crystal, symmetry, theory, remark, formation energy from the elements [eV/atom], experiment
orthorhombic Mg3HfTi2Pd6, Cmmm, MS-PBEl, doubtful: it includes the strain energy of another functional's geometry, -0.71, -
trigonal FrCsNaSb, P-3m1, DFT (PBEsol), -, -0.40, -
trigonal NbMo3Se5Te3, P3m1, SCAN, doubtful: it includes the strain energy of another functional's geometry, -0.55, -
tetragonal HfRh, P4/mmm, r2SCAN meta-GGA, -, -0.91, HfRh (Pm-3m): formation enthalpy -191.6 kJ/mol (experimental value quoted from Topor and Kleppa)
tetragonal ordered AlAs0.8P0.2, I-4, HSE06 hybrid DFT, -, -0.66, -
cubic Ba2CdSeO6, Fm-3m, r2SCAN meta-GGA, -, -1.95, -
cubic TaW2Cu, Fm-3m, OFR2, -, 0.44, -
monoclinic MgPb2I6, C2/m, MS-PBEl, doubtful: it includes the strain energy of another functional's geometry, -0.79, -
Zr3PtS2Se6, P2/m, rev-vdW-DF2, -, -1.10, -
trigonal SnZnSe2, P3m1, r2SCAN+D3(BJ), -, -0.48, -
hexagonal CrCo3, P63/mmc, DFT-LDA, doubtful: it includes the strain energy of another functional's geometry, -0.11, -
rhombohedral MgZrNi2Sb2, R3m, DFT-LDA, -, -0.57, -
hexagonal MoAl5, P6322, PET-MAD-S 1.6 (machine-learned potential), -, -0.26, -
SrCu2Se2, C2/c, r2SCAN meta-GGA, doubtful: it includes the strain energy of another functional's geometry, -0.95, -
orthorhombic FeSn2TaO8, Immm, HSE06 hybrid DFT, not the ground state, -2.03, -
Ca3Cd2As4, C2/m, DFT-LDA, -, -0.88, -
rhombohedral Ru2NiAl4, R-3m, LAK, -, -0.56, -
orthorhombic YNiSe3, Pnma, DFT (PBEsol), -, -1.03, -
Mn2Co3Si, P63/mmc, r2SCAN meta-GGA, -, -0.29, -
TiHf5NiPt, Pmm2, SevenNet-0 (machine-learned potential), -, -0.31, -
orthorhombic CrIr2Co, Pmmn, PET-OMat-S (machine-learned potential), -, -0.18, -
orthorhombic TiPSe, Immm, RPA@r2SCAN, doubtful: it includes the strain energy of another functional's geometry, -1.02, -
tetragonal Hf2AuNiCu2In2, P-4m2, optPBE-vdW, -, -0.28, -
trigonal Ru4IrNi, P3m1, r2SCAN+rVV10, -, 0.06, -